Calculated properties

Mn15Co [Pm-3m, cubic]
functional: DFT-PBE
remark: doubtful: it includes the strain energy of another functional's geometry
formation energy: 0.11 eV per atom

AlInGa2O6 [R3, rhombohedral]
functional: DFT-PBEsol
shear modulus (Hill average): 93.08 GPa
Young's modulus (Hill average): 242.0 GPa
elastic constant C11: 369.4 GPa
elastic constant C12: 163.4 GPa
elastic constant C13: 114.8 GPa

skutterudite cobalt triantimonide
functional: DFT-PBE
longitudinal speed of sound in a polycrystal: 4.667 km/s
transverse speed of sound in a polycrystal: 2.789 km/s
elastic Debye temperature: 320.2 K
measured: longitudinal speed of sound 4.59 km/s (skutterudite), transverse speed of sound 2.64 km/s (skutterudite, 298 K, 99.5% dense), Debye temperature 307 K (from the speed of sound)

Fe7Co4Ni3 [Pm, monoclinic]
functional: RPBE
net magnetic moment: 1.86 μB per atom

TaVMo2P4 [Pmm2, orthorhombic]
functional: LAK
remark: doubtful: it includes the strain energy of another functional's geometry
formation energy: -0.73 eV per atom

Pb2Cd3S4Se [Imm2, orthorhombic], ε_biax = +1.5% in the (001) plane
functional: rev-vdW-DF2
hole mass (harmonic mean over directions): 0.913 m_e

Al2SeS, two-dimensional structure, -0.75% in-plane biaxial strain
functional: DFT-HSE06
calculated smallest direct gap: 3.533 eV

Sr2HfSnO6 [Fm-3m]
functional: DFT-PBE
formation energy: -2.77 eV per atom

In2GaAlO6 [R3, rhombohedral]
functional: DFT (LDA)
mean electron effective mass: 0.24 electron masses

In3GaAsP3 [Pmm2, orthorhombic]
functional: AM05
calculated smallest direct gap: 0.446 eV

AlB2As3 [P3m1, trigonal]
functional: r2SCAN+rVV10
density of states within about 0.4 eV of the Fermi level: 0.188 states/eV per atom

Cs2CuYBr6 [Fm-3m]
functional: PBE+SOC
volume: 34.0 Å³ per atom

alpha-trisilicon tetranitride, ε_biax = -0.5% in the (0001) plane
functional: GFN1-xTB (tight binding)
calculated smallest direct gap: 4.892 eV
measured: unstrained Si3N4 (P31c): optical gap 5.6 eV (powder, diffuse reflectance edge)

3R-copper indium oxide, ε_biax = +1.5% in the (0001) plane
functional: DFT-PBE
lowest optical phonon at the zone centre (negative if imaginary): 121.5 cm⁻¹

NaSr2LaTi4O12 [P-42m, tetragonal], ε_biax = -0.8% in the (001) plane
functional: PET-OMat-S (machine-learned potential)
energy relative to the unstrained cell: 1.421 meV/atom
mean in-plane stress, positive in tension: -2.395 GPa

InGaTe2, two-dimensional structure
functional: PBE+D3
remark: doubtful
electron affinity: 4.07 eV